DFT results

Calculations on Al₂ZnCu₄Sc (No. 123) with r²SCAN yield a mean atomic volume of 13.8 Å3/atom. Calculations on Mo₃WTe₂Se₄S₂ (No. 156) with r2SCAN+rVV10 yield a mean atomic volume of 21.1 Å3/atom. With r2SCAN+rVV10, we obtain for PdLa₄Se₃ (No. 13) a mean atomic volume of 28.2 Å3/atom. In experiments on AuCsTe (Pmma), the volume is 39.55 Å³/atom (diffraction). With r2SCAN+rVV10, we obtain for AuCsTe (No. 51) a mean atomic volume of 38.9 Å3/atom. Calculations on Ba2Au3Al4Sn (P-4m2) with r²SCAN yield a mean atomic volume of 23.4 Å3/atom. Experimentally, In2CaP2 (P63/mmc) has a volume of 24.39 Å³/atom (90 K, diffraction). With r2SCAN+rVV10, we obtain for In₂CaP₂ (No. 166) a mean atomic volume of 24.5 Å3/atom. With r2SCAN+U, we obtain for NpInRb₂Br₆ (No. 14) a mean atomic volume of 39.4 Å3/atom. Calculations on Zr6RhBi (Pm-3) with r²SCAN yield a mean atomic volume of 21.4 Å3/atom. Calculations on InMgKAs₂ (No. 12) with r2SCAN+rVV10 yield a mean atomic volume of 29.3 Å3/atom. Calculations on Ag₂Ba₆O (No. 14) with r²SCAN yield a mean atomic volume of 40.4 Å3/atom. With r²SCAN, we obtain for ReK₃H₆ (No. 225) a mean atomic volume of 15.6 Å3/atom. Calculations on ZrHfSc (No. 107) with r²SCAN yield a mean atomic volume of 23.5 Å3/atom.